Computed values

compound; symmetry; case; lab value; theory; remark; result
Sb2 Se1 Te2; P2_1/m, monoclinic; free-standing 2D crystal, 3 layers; -; HSE06+D3; -; "avg. NN distance r_NN 2.827 Å; vertical height h between the lowest and highest atoms 27.92 Å; average interlayer distance d 10.19 Å"
Al1 Ni4; C2/m, monoclinic; -; -; DFT-PBEsol; -; electronic DOS in a window of about ±0.4 eV centered on the Fermi energy 1.308 states/eV per atom
Cr1 F6 Na1 Rb2(110) surface; Fm-3m, cubic; 5.9 Å film; -; DFT-HSE06; -; surface energy γ 0.44 J/m^2
CaGa2As2O7; R32; N substituting for O (2-fold site), 1 in 21; -; DFT-r2SCAN; -; substitution energy 4.70 eV
TiVWFe9; R3m; -; -; DFT-PBEsol; -; ΔH_f -0.05 eV per atom
Pt17 Sn1 W9; Imm2, orthorhombic; -; -; DFT-r2SCAN; -; "lattice parameter along the a axis 8.328 Å; lattice constant b 11.98 Å; lattice parameter c 8.320 Å"
Bi6 O12 Te1; R-3, rhombohedral; Ge incorporated on the Bi sublattice, 16.7% Ge; -; optB86b-vdW; -; "total spin moment m_s of the cell 1 Bohr magnetons; largest atomic spin magnetic moment 0.333 Bohr magnetons"
In1 Pd1 Ti1; -; (10-10)-oriented film, about 8 Å thick, with Ga for the outermost In; -; DFT (LDA); -; workfunction 5.13 eV
Ni2 Si2 Zr1; I4/mmm, tetragonal; Re incorporated on the Ni sublattice, 1 in 10; -; r2SCAN+rVV10; -; electronic DOS in a window of about ±0.4 eV centered on the Fermi energy 0.517 states/eV per atom
Cu1 Li5; Amm2, orthorhombic; -; -; DFT-r2SCAN; -; volume 16.8 Å3/atom
LaSeO3F; P21/m; (010) surface, 11.1 Å film; -; DFT-PBEsol; doubtful: the cells may differ in a second way, such as a distortion that only some of them made, so their differences needn't come from the stated change; conduction band minimum below the vacuum level 2.59 eV
Cr4 Hf1 Mo1; F-43m, cubic; neutral missing Cr atom, 24-atom cell, from the pure elements; -; BEEF-vdW; -; E_form 2.49 eV
Al4 Pt3; C2/m, monoclinic; -; -; DFT-PBEsol; -; electronic DOS in a window of about ±0.4 eV centered on the Fermi energy 0.298 states/eV per atom
Co1 Cu2(111) surface; Fm-3m, cubic; 9.4 Å film; -; DFT-PBEsol; -; magnetization M 0.58 μ_B/atom
InAl2As3; Cc; (010) surface, 18.5 Å film; -; r2SCAN+D4; -; surface energy γ 0.83 J/m^2
Al8 Ba1 Ca3; Cm, monoclinic; Sn incorporated on the Al sublattice (site 2 of 4), 1 in 24; -; DFT-HSE06; -; electronic DOS in a window of about ±0.4 eV centered on the Fermi energy 0.421 states/eV per atom
Sc6NiGa5; Cmmm; (010) surface, 20.8 Å film; -; DFT-r2SCAN; -; "avg. NN distance r_NN 2.780 Å; film thickness measured between the outermost atomic centers 18.97 Å; smallest interatomic separation 2.475 Å"
Mg3Cd3S4Te2; Cm; neutral Te vacancy (next to 3 Cd and 1 Mg), 36-atom cell; -; DD-r2SCANH; -; "calculated widest band gap in the vicinity of the Fermi level 2.579 eV; calculated energy separation between the highest filled and lowest empty states 2.579 eV"
SrSbO3; R3; -; -; DFT-r2SCAN; -; electron effective mass m* 0.97 mₑ
GeSi2C2Sn; P63mc; neutral Sn-on-Ge antisite, 36-atom cell, from the pure elements; -; DFT-r2SCAN; -; E_form 1.66 eV
Mo1 Te8 V2 W1; Pmm2, orthorhombic; Se incorporated on the Te sublattice (next to 2 Mo and 1 V), 1 in 16; -; DFT-PBEsol; -; "electronic DOS in a window of about ±0.4 eV centered on the Fermi energy 0.678 states/eV per atom; total spin moment m_s of the cell 0.000 Bohr magnetons; largest atomic spin magnetic moment 0.000 Bohr magnetons"
IrRhSn; Pnma; -; -; DFT (LDA); doubtful: it includes the strain energy of another functional's geometry; ΔE_mix vs. Pnma Rh2Sn and Pnma Ir2Sn 3.657 meV/atom
Al4 As4 Ga1 In1 P2; C2/m, monoclinic; -; -; DFT-PBEsol; -; volume 18.2 Å3/atom
Ge2 Ta1 Ti2; P4/mbm, tetragonal; neutral missing Ta atom, 30-atom cell; -; LAK; -; electronic DOS in a window of about ±0.4 eV centered on the Fermi energy 0.529 states/eV per atom
Al1 B1 Mn1(010) surface; C2/m, monoclinic; 8.7 Å film; -; r2SCAN+rVV10; doubtful: it includes the strain energy of another functional's geometry; surface energy γ 2.31 J/m^2
GaAl3N4; P21; -; GaAl3N4 (alloy, P63mc): band gap 5.2 eV (film, doped, 295 K, photoluminescence); r2SCAN+rVV10; -; "calculated widest band gap in the vicinity of the Fermi level 4.169 eV; calculated energy separation between the highest filled and lowest empty states 4.169 eV"
FeCo2Ga; Fm-3m; -; saturation moment per atom 1.26 μB; DFT (LDA); -; magnetization M 1.26 μ_B/atom
Cd1 Pb3 Se3 Te1; R3m, rhombohedral; neutral Pb-on-Te antisite defect, 32-atom cell; -; DFT-r2SCAN; -; "average nearest-neighbor outward relaxation at the defect site 0.012 Å; maximum change in position of a host atom 0.070 Å"
Na3GaI4; I4/mmm; (100) surface, 6.4 Å film; -; DFT-HSE06; -; calculated electronic band gap 3.55 eV
Co3 Cu2(10-11) surface; R-3m, rhombohedral; 6.4 Å film; -; r2SCAN+rVV10; -; magnetization M 1.11 μ_B/atom
Cu1 Ga1 Ir1 V1; -; (110)-oriented film, about 10 Å thick; -; DFT-PBEsol; -; workfunction 4.81 eV
SrWO3; Imma; -; -; PET-OMat-S (machine-learned potential); -; highest Γ-point phonon frequency of the simulation cell 675.1 cm^-1